CaCoCuLa in Amm2, at the lattice parameters of CaLaIrCu by r2SCAN -> electronic density of states near the Fermi level (within about 0.2 eV) 0.775 states/eV per atom, ⟨v_F⟩ 2.896 10⁵ m/s
grumiplucite (HgBi2S4) in C2/m by HSE06 -> mean atomic volume 27 A^3/atom; vs observed: volume = 25.32 Å³/atom (diffraction)